| compound | symmetry | case | theory | remark | result | experimental value |
|---|---|---|---|---|---|---|
| NaGa2 | I4/mmm | - | PW91 | without LO-TO splitting | highest Γ-point phonon frequency 162 cm⁻¹ | - |
| monoclinic SnSi₄C₅ | Cm | [010] axis strained uniaxially by -0.5% | PBEsol | - | a-axis lattice constant 10.52 Å; unit cell dimension b 3.150 Å; unit-cell edge length c 7.786 Å; mass density 4.297 g cm⁻³; average nearest-neighbor distance 1.904 Å; d_min(C–first shell) 1.855 Å | - |
| MgMnSSe | Pmm2 | - | TPSS | not the ground state | directional harmonic mean hole mass ⟨1/mh*⟩⁻¹ 0.481 mₑ; maximum spin magnetic moment on a single atom 4.363 μ_B | - |
| monoclinic NiWO₄ | P2/c | [100] axis strained uniaxially by +1% | SevenNet-l3i5 (machine-learned potential) | not the ground state | min. optical phonon freq. at Γ (imag. as negative) 93.72 cm⁻¹ | - |
| rhombohedral Ti₄CrFe₂Pt | R3m | - | SevenNet-0 (machine-learned potential) | - | G_VRH 28.56 GPa; VRH-averaged elastic modulus E 81.67 GPa; elastic stiffness c11 242.7 GPa; elastic stiffness c12 186.6 GPa; elastic stiffness c13 173.8 GPa; elastic stiffness c33 207.0 GPa | - |
| monoclinic Hf₃Nb₃C₂N₄ | C2/m | C2/m atomic arrangement with 50% mixed pairs | optB88-vdW | - | cell volume per atom 11.5 A^3/atom | - |
| orthorhombic ZnSiN2 | Pna21 | +3% uniaxial strain along [010], other dimensions held | HSE06@PBE | - | calculated E_gap 4.31 eV | - |
| monoclinic GaAlO₃ | Cm | - | RPBE | doubtful: it includes the strain energy of another functional's geometry | formation energy from the elements -2.13 eV per atom | - |
| rhombohedral LiFe₆Ga₄ | R3̄m | - | MACE-MPA-0 (machine-learned potential) | - | min. optical phonon freq. at Γ (imag. as negative) 66.59 cm⁻¹ | - |
| monoclinic CdCu₃O₄ | Cm | - | PBE | doubtful: it includes the strain energy of another functional's geometry | formation energy from the elements -0.48 eV per atom | - |
| monoclinic BaPO₃ | P2₁/c | [100] axis strained uniaxially by +1.5% | rSCAN | - | directional harmonic mean hole mass ⟨1/mh*⟩⁻¹ 3.123 mₑ | - |
| orthorhombic TiW | Cmmm | - | EAM (force field) | - | min. optical phonon freq. at Γ (imag. as negative) 99.54 cm⁻¹ | - |
| SrCaPb2O6 | I-42m | on the lattice of SrCaSn2O6 | MACE-MPA-0 (machine-learned potential) | without LO-TO splitting | highest Γ-point phonon frequency 783 cm⁻¹ | - |
| Ni | Fm-3m | - | rVV10 | - | elastic stiffness c12 153.3 GPa; elastic stiffness c44 123.6 GPa; maximum spin magnetic moment on a single atom 0.674 μ_B; polycrystalline Poisson's ratio ν (Hill average) 0.296; aggregate compressional wave velocity VP 5.943 km/s; transverse elastic wave velocity in the polycrystal 3.199 km/s | C12 = 150 GPa (10 MHz pulse-echo), C44 = 118.5 GPa (single crystal, magnetically saturated), ordered moment = 0.6 μB (for Ni, reduced to saturation at 0 K), Poisson's ratio = 0.31 (fcc, 298 K), longitudinal speed of sound = 5480 m/s, transverse speed of sound = 3 km/s (isotropic) |
| HfZrSn2Se8 | - | sheet, on the lattice of HfZrSn2S8 | r²SCAN+rVV10 | - | calculated direct band gap 0.838 eV | - |
| triclinic Sr₅Co₂Cr₃O₁₄ | P1 | - | PBE+U | - | formation energy from the elements -2.43 eV per atom | - |
| rhombohedral Be₃Cd₂Zn₂Te₇ | R3m | - | PBEsol | - | directional harmonic mean hole mass ⟨1/mh*⟩⁻¹ 0.339 mₑ | - |
| monoclinic Ta₅WN₃ | Cm | - | r2SCAN | - | mass density 15.86 g cm⁻³; average nearest-neighbor distance 2.126 Å; a-axis lattice constant 5.265 Å; unit cell dimension b 9.108 Å; unit-cell edge length c 4.936 Å; conventional unit cell angle β 90.33 degrees | - |
| orthorhombic CoNi₃ | Cmmm | -1% (001) biaxial strain | PBEsol | - | net magnetization 0.91 μB/atom | unstrained Co0.25Ni0.75 (alloy, fcc, Fm-3m): saturation moment per atom = 0.876 μB (298 K) |
| orthorhombic Ga₂NCl | Pmn2₁ | - | LDA | - | formation energy from the elements -0.72 eV per atom | - |
| tetragonal SnHgS₂ | P4mm | - | rSCAN | - | Fermi velocity averaged over the Fermi surface 8.491 10⁵ m/s | - |
| cubic Co₆MnO₈ | Fm3̄m | - | PET-OMat-S (machine-learned potential) | not the ground state; without LO-TO splitting | highest Γ-point phonon frequency 528 cm⁻¹ | - |
| rhombohedral MnPbSTe | R3m | - | MACE-MPA-0 (machine-learned potential) | not the ground state; doubtful: it relaxed to a cell whose proportions differ from the given one's by over 8% | formation energy from the elements -0.32 eV per atom | - |
| rhombohedral WSSe | R3m | - | optB88-vdW | - | cell volume per atom 19.8 A^3/atom | - |